First-principles data

compound  space group  method  result  measured
BiNiAtO6  #163  r2SCAN+U  absolute value of the nuclear quadrupole coupling constant of oxygen 8.47 MHz; highest O NQR frequency 2.38 MHz  -
Zr2NiRuBi2  #122  DFT-r2SCAN  absolute value of the nuclear quadrupole coupling constant of nickel 1.04 MHz; highest Ni NQR frequency 0.521 MHz; V_zz(Ru) 0.60 ×10²¹ V/m²; ruthenium electric field gradient (EFG) asymmetry parameter 0.00; absolute value of the nuclear quadrupole coupling constant of ruthenium 6.66 MHz; highest Ru NQR frequency 2.00 MHz  -
Cs2CaPu3O12  #2  r2SCAN+U  absolute value of the nuclear quadrupole coupling constant of calcium 1.22 MHz; highest Ca NQR frequency 0.241 MHz  -
Al2SbP  I-42d  r2SCAN+rVV10  absolute value of the nuclear quadrupole coupling constant of antimony 21.4 MHz; highest Sb NQR frequency 6.42 MHz; V_zz(P) 0.65 ×10²¹ V/m²; phosphorus electric field gradient (EFG) asymmetry parameter 0.00  -
Sc2CoAs2  #194  DFT-r2SCAN  absolute value of the nuclear quadrupole coupling constant of cobalt 120 MHz; highest Co NQR frequency 25.8 MHz  -
CuMnFeO4  P4122  r2SCAN+U  absolute value of the nuclear quadrupole coupling constant of manganese 10.1 MHz; highest Mn NQR frequency 2.84 MHz; V_zz(Fe) -4.58 ×10²¹ V/m²; iron electric field gradient (EFG) asymmetry parameter 0.33  -
KSrMnBr5  #15  r2SCAN+U+rVV10  absolute value of the nuclear quadrupole coupling constant of strontium 38.4 MHz; highest Sr NQR frequency 6.37 MHz; V_zz(Mn) 1.32 ×10²¹ V/m²; manganese electric field gradient (EFG) asymmetry parameter 0.69; absolute value of the nuclear quadrupole coupling constant of manganese 10.6 MHz; highest Mn NQR frequency 2.94 MHz  -
HfTi2Al5  #139  DFT-r2SCAN  absolute value of the nuclear quadrupole coupling constant of titanium 14.8 MHz; highest Ti NQR frequency 3.18 MHz  -
Ca2PdGe  #11  DFT-r2SCAN  absolute value of the nuclear quadrupole coupling constant of germanium 17.4 MHz; highest Ge NQR frequency 2.87 MHz  -
RbBaVS4  #11  r2SCAN+rVV10  absolute value of the nuclear quadrupole coupling constant of barium 38.6 MHz; highest Ba NQR frequency 21.3 MHz; V_zz(V) -1.80 ×10²¹ V/m²; vanadium electric field gradient (EFG) asymmetry parameter 0.47; absolute value of the nuclear quadrupole coupling constant of vanadium 2.26 MHz; highest V NQR frequency 0.474 MHz  -
Zn2GaF8  P-1  r2SCAN+rVV10  absolute value of the nuclear quadrupole coupling constant of gallium 19.3 MHz; highest Ga NQR frequency 9.64 MHz  -
Pb2IBrF2  #99  r2SCAN+rVV10  absolute value of the nuclear quadrupole coupling constant of bromine 83.9 MHz; highest Br NQR frequency 41.9 MHz; V_zz(F) -0.49 ×10²¹ V/m²; fluorine electric field gradient (EFG) asymmetry parameter 0.02  -
Li4Ga3Si3O12Br  P-43n  DFT-r2SCAN  absolute value of the nuclear quadrupole coupling constant of gallium 3.74 MHz; highest Ga NQR frequency 1.87 MHz; V_zz(Si) 0.57 ×10²¹ V/m²; silicon electric field gradient (EFG) asymmetry parameter 0.00; V_zz(O) 6.82 ×10²¹ V/m²; oxygen electric field gradient (EFG) asymmetry parameter 0.89  -
Ba6ZnAl  #139  DFT-r2SCAN  absolute value of the nuclear quadrupole coupling constant of aluminum 1.36 MHz; highest Al NQR frequency 0.409 MHz  -
NaGaO2  #166  DFT-r2SCAN  absolute value of the nuclear quadrupole coupling constant of gallium 9.43 MHz; highest Ga NQR frequency 4.72 MHz; V_zz(O) -2.62 ×10²¹ V/m²; oxygen electric field gradient (EFG) asymmetry parameter 0.00; absolute value of the nuclear quadrupole coupling constant of oxygen 1.62 MHz; highest O NQR frequency 0.487 MHz  NaGaO2 (Pna21): quadrupole coupling = 5.84 MHz (for Ga, for ⁶⁹Ga, by solid-state NMR, on a powder)
Y3AgGeS7  #173  DFT-r2SCAN  absolute value of the nuclear quadrupole coupling constant of germanium 12.0 MHz; highest Ge NQR frequency 2.00 MHz  -
MgIn(BO3)2  #148  DFT-r2SCAN  absolute value of the nuclear quadrupole coupling constant of indium 55.1 MHz; highest In NQR frequency 9.18 MHz; V_zz(B) 2.80 ×10²¹ V/m²; boron electric field gradient (EFG) asymmetry parameter 0.00; absolute value of the nuclear quadrupole coupling constant of boron 2.75 MHz; highest B NQR frequency 1.38 MHz  -
CsCuZrTeS2  #63  r2SCAN+rVV10  absolute value of the nuclear quadrupole coupling constant of copper 7.90 MHz; highest Cu NQR frequency 3.95 MHz; V_zz(Zr) 4.96 ×10²¹ V/m²; zirconium electric field gradient (EFG) asymmetry parameter 0.49; absolute value of the nuclear quadrupole coupling constant of zirconium 21.1 MHz; highest Zr NQR frequency 6.07 MHz  -
C15H15NO  #4  r2SCAN+rVV10  absolute value of the nuclear quadrupole coupling constant of nitrogen 3.33 MHz; highest N NQR frequency 3.15 MHz  -
SrCrF4  #140  r2SCAN+U  absolute value of the nuclear quadrupole coupling constant of chromium 3.27 MHz; highest Cr NQR frequency 1.76 MHz; V_zz(F) 5.14 ×10²¹ V/m²; fluorine electric field gradient (EFG) asymmetry parameter 0.37  -
CoV2S6  #12  r2SCAN+rVV10  absolute value of the nuclear quadrupole coupling constant of vanadium 2.36 MHz; highest V NQR frequency 0.486 MHz  -
LaRh2AsP  #129  DFT-r2SCAN  absolute value of the nuclear quadrupole coupling constant of arsenic 76.1 MHz; highest As NQR frequency 38.1 MHz; V_zz(P) -1.07 ×10²¹ V/m²; phosphorus electric field gradient (EFG) asymmetry parameter 0.00  -
LiNbO3  #12  DFT-r2SCAN  absolute value of the nuclear quadrupole coupling constant of niobium 30.6 MHz; highest Nb NQR frequency 5.10 MHz  LiNbO3 (R3c): quadrupole coupling = 22.02 MHz (for Nb, for ⁹³Nb)
ScHf2Zn  #139  DFT-r2SCAN  absolute value of the nuclear quadrupole coupling constant of zinc 5.54 MHz; highest Zn NQR frequency 1.66 MHz  -
Ca2MnWO6  #14  r2SCAN+U  absolute value of the nuclear quadrupole coupling constant of manganese 8.04 MHz; highest Mn NQR frequency 2.28 MHz; V_zz(W) -3.33 ×10²¹ V/m²; tungsten electric field gradient (EFG) asymmetry parameter 0.71  -
ZrTa2B6  #191  DFT-r2SCAN  absolute value of the nuclear quadrupole coupling constant of tantalum 896 MHz; highest Ta NQR frequency 192 MHz; V_zz(B) -0.19 ×10²¹ V/m²; boron electric field gradient (EFG) asymmetry parameter 0.58; absolute value of the nuclear quadrupole coupling constant of boron 0.184 MHz; highest B NQR frequency 0.097 MHz  -
CsKCaCl4  #107  r2SCAN+rVV10  absolute value of the nuclear quadrupole coupling constant of potassium 1.05 MHz; highest K NQR frequency 0.527 MHz; V_zz(Ca) -0.43 ×10²¹ V/m²; calcium electric field gradient (EFG) asymmetry parameter 0.00; absolute value of the nuclear quadrupole coupling constant of calcium 0.427 MHz; highest Ca NQR frequency 0.091 MHz  -
CaSb2F8  #12  r2SCAN+rVV10  absolute value of the nuclear quadrupole coupling constant of antimony 427 MHz; highest Sb NQR frequency 126 MHz  -
Mn2TiO6  #12  r2SCAN+U+rVV10  absolute value of the nuclear quadrupole coupling constant of titanium 35.2 MHz; highest Ti NQR frequency 7.53 MHz  -
Mg4Ir7Ge6  #229  DFT-r2SCAN  absolute value of the nuclear quadrupole coupling constant of germanium 25.4 MHz; highest Ge NQR frequency 4.23 MHz  -
CrMnAs2  #51  DFT-r2SCAN  absolute value of the nuclear quadrupole coupling constant of manganese 14.8 MHz; highest Mn NQR frequency 4.43 MHz  -
EuAuAs  #194  DFT-r2SCAN  absolute value of the nuclear quadrupole coupling constant of arsenic 126 MHz; highest As NQR frequency 62.9 MHz  -